Simulation summary

orthorhombic KCNS / PBE / theoretical minimum direct band gap 4.190 eV
Sb2Ge3O9 in P63/m, sheet, 1 layer / HSE06@PBE / theoretical minimum direct band gap 5.645 eV
valentinite (Sb₂O₃), (001)-oriented surface, 10.8 Å thick / HSE06 / theoretical minimum direct band gap 3.059 eV [experiment: bulk Sb2O3 (orthorhombic, Pccn): optical gap = 3.3 eV]
M'-TaYO₄, (010)-oriented surface, 5.4 Å thick / HSE06@PBE / theoretical minimum direct band gap 6.646 eV [experiment: bulk TaYO4 (C2/c): band gap = 5.0 eV (transmittance)]
NbYO₄ in P2/c / PBE0@PBE / theoretical minimum direct band gap 6.513 eV [experiment: NbYO4 (monoclinic fergusonite, C2/c): band gap = 4.55 eV (powder, UV-vis diffuse reflectance)]
nantokite (CuCl) / GLLB-SC / theoretical minimum direct band gap 2.481 eV [experiment: band gap = 3.4 eV (4 K)]
In3Ga2P3As2 in Cm / HSE06@PBE / theoretical minimum direct band gap 0.806 eV
Sr₂NF in R3̄m, (112̄0)-oriented surface, 7.6 Å thick / PBE / theoretical minimum direct band gap 0.574 eV
rock-salt NaH, (001)-oriented surface, 7.2 Å thick / PBE / theoretical minimum direct band gap 4.474 eV
SnPbO₂ in P4mm, free-standing 2D crystal, 3 ML / LDA (remark: doubtful: the gap is so narrow that the bands may be crossed or inverted) / theoretical minimum direct band gap 0.147 eV
ordered Ge₀.₅Si₀.₅O₂ in Cc, (010)-oriented surface, 4.4 Å thick / PBEsol / theoretical minimum direct band gap 4.201 eV
rock-salt CsBr in Fm3̄m, (001)-oriented surface, 7.2 Å thick / HSE06 / theoretical minimum direct band gap 5.311 eV [experiment: bulk CsBr (Pm-3m): band gap = 7.5 eV (mean value)]